Computed values

rhombohedral Pd2Pt3Hg2Bi4 [#166] / r2SCAN / net magnetization 0.00 μB/atom
Fe3Co [P4/mmm], (221) surface / r2SCAN / surface energy γ 2.80 J/m^2
Al7Sb2Te8 [C2], (021) surface / r2SCAN+rVV10 (remark: may be polar) / surface energy γ 0.48 J/m^2
trigonal HfTiW2C4 [#164], (01-11) surface / r2SCAN / surface energy γ 2.97 J/m^2
alamosite (lead(II) metasilicate) / HSE06 / mean atomic volume 15.3 Å³/atom [measured: volume 14.93 Å³/atom (diffraction)]
OsTe2 [Pnnm] / r2SCAN+rVV10 / compression modulus 135 GPa
monoclinic RhPt3Sb4 [#10], (001) surface, slab: large / RPBE / adsorption energy of atomic hydrogen at the GGA-RPBE level -0.05 eV / adsorption energy of atomic sulfur at the GGA-RPBE level 0.12 eV / DFT-RPBE ΔΔE_ads(H − S) -0.16 eV
tetragonal MgNiO2 [#83] / HSE06 / εs 10.7
trigonal HfGe2O6 [#162] / PBEsol (remark: without LO-TO splitting) / highest Γ-point phonon frequency 752 cm⁻¹
Mg2RuCl6 [C2/m] / r2SCAN+rVV10 / calculated smallest direct gap 1.91 eV
trigonal MgHf3N [#164] / r2SCAN / mean atomic volume 18.2 Å³/atom
tetragonal BaAc2ThGeS3 [#123] / r2SCAN / compression modulus 69 GPa
rhombohedral SrLa2Y5NiBi6S2 [#160], (10-116) surface / r2SCAN (remark: on the Ni side of (1 0 −1 16), next to Ni) / ΔE‡_diss(H2*, r²SCAN) 0.06 eV / TS energy for H2 bond scission calculated with the r2SCAN meta-GGA -0.61 eV / r²SCAN co-adsorption energy of adjacent H2 fragments -0.65 eV
trigonal MgCoSc2SbI4 [#156] / HSE06 / calculated energy band gap 1.21 eV
Li2PtSi3 [P63/mmc], (20-23) surface / r2SCAN / surface energy γ 1.11 J/m^2
cubic NiZnAl2 [#225] / r2SCAN / formation energy from the elements -0.20 eV atom⁻¹